Compound & Space group & System & Method & Remark & Result & measured \\
\hline
Pb2SnS2Te & P-3m1 & - & GGA-PBEsol & - & volume 27.3 Å3/atom & - \\
BaGa2Ge2 & I4/mmm & (100) surface, 4.5 Å film & GGA-PBEsol & - & theoretical bandgap 0.00 eV & - \\
AlGa$_{2}$ZnBa & I$\bar{4}$m2 & neutral Al interstitial (Al$_\text{i}$), 25-atom cell & r²SCAN & - & largest atomic shift in the host crystal 2.674 Å & - \\
GaAlFeTa$_{6}$ & P$\bar{6}$ & - & LAK & doubtful: it includes the strain energy of another functional's geometry & heat of formation -0.12 eV atom⁻¹ & - \\
Sc$_{2}$BaSe$_{4}$O$_{12}$ & P$\bar{1}$ & - & HSE & - & theoretical maximum bandgap in the neighbourhood of the Fermi energy 5.638 eV; theoretical E$_{gap}$ (HOMO-LUMO) 5.638 eV & - \\
Ti$_{3}$AsSe$_{3}$ & P6$_{3}$/m & (0001) surface, 3.5 Å film & r²SCAN & - & ionization energy 5.17 eV & - \\
InAlB$_{8}$P$_{6}$Sb$_{4}$ & Pm & - & r²SCAN+rVV10 & - & average distance between In and its 3 nearest neighbours 2.418 Å; average distance between Al and its 3 nearest neighbours 2.250 Å & - \\
CuCo$_{3}$ & P4/mmm & - & GGA-PBEsol & - & theoretical bandgap 0.00 eV & - \\
RuO$_{2}$ & Pa$\bar{3}$ & O-site Se (SeO), 1 in 32 & r²SCAN & - & substitutional energy 4.02 eV & - \\
Sr$_{3}$As$_{2}$ & P$\bar{3}$m1 & - & B3PW91 & - & theoretical maximum bandgap in the neighbourhood of the Fermi energy 1.541 eV; theoretical E$_{gap}$ (HOMO-LUMO) 1.541 eV & - \\
Mg$_{4}$SrBa$_{5}$ & P4/mmm & - & r²SCAN+SOC & - & average DOS within approximately ±0.4 eV of the Fermi level 1.010 states/eV per atom & - \\
Sn$_{4}$CuTi & P4/mcc & (1 0 1) surface, 8.4 Å film & GGA-PBEsol & - & vacuum work function 4.19 eV & - \\
Hf2VPtN & P4/mmm & neutral Pt vacancy, 30-atom cell & PBEsol+DMFT & - & max. long-lived d moment (PM state) 0.988 μB; highest instantaneous on-site magnetic moment of the d electrons 2.032 μB & - \\
SrLiP & P$\bar{6}$m2 & Sr-site Lu (LuSr), 1 in 8 & r²SCAN+rVV10 & - & theoretical maximum bandgap in the neighbourhood of the Fermi energy 0.509 eV; theoretical E$_{gap}$ (HOMO-LUMO) 0.000 eV & - \\
PdSrF$_{6}$ & R$\bar{3}$ & neutral Sr vacancy (VSr), 32-atom cell & HSE & - & theoretical maximum bandgap in the neighbourhood of the Fermi energy 2.846 eV; theoretical E$_{gap}$ (HOMO-LUMO) 0.000 eV; net spin magnetisation per cell 2 μB; maximum atom-resolved spin moment 0.267 μB & - \\
Pt$_{3}$Mo$_{8}$W & P2/m & neutral Mo vacancy (VMo) (site 4 of 5), 24-atom cell & HSE & - & average DOS within approximately ±0.4 eV of the Fermi level 0.690 states/eV per atom & - \\
SnAl$_{2}$I$_{2}$Br$_{4}$ & P1 & - & HSE06+D3 & - & volume 38.2 Å3/atom & - \\
MnPt5P & P4/mmm & neutral P interstitial, 28-atom cell, from the pure elements & r²SCAN & - & energy of formation 2.09 eV & - \\
GaPtBa & P2$_{1}$3 & (0 0 1) surface, 6.8 Å film & r²SCAN & - & surface formation energy 0.81 J/m² & - \\
GeSbSe & C2/m & sheet, 2 layers & DFT-LDA & - & conduction band minimum below the vacuum level 4.56 eV & - \\
CoRuY$_{2}$ & Fm$\bar{3}$m & (1 1 0) surface, 14.1 Å film & HSE12s & doubtful: the cells may be in different spin or electronic states, so their differences needn't come from the stated change & average DOS within approximately ±0.2 eV of the Fermi level 0.534 states/eV per atom & - \\
AgRu$_{5}$Sc$_{6}$ & Immm & (0 0 1) surface, 6.7 Å film & vdW-DF2 & doubtful: it includes the strain energy of another functional's geometry & surface formation energy 1.65 J/m² & - \\
Sc2RhGa8 & Cmmm & Ta substituting for Sc, 1 in 6 & PET-OMat-S (machine-learned potential) & - & substitutional energy 1.80 eV & - \\
CuSiO$_{3}$ & Pmma & - & HSE & not the ground state; doubtful & theoretical maximum bandgap in the neighbourhood of the Fermi energy 3.732 eV & CuSiO3 (dehydrated dioptase, R-3): band gap 3.52 eV (powder, 300 K, UV-VIS reflectance) \\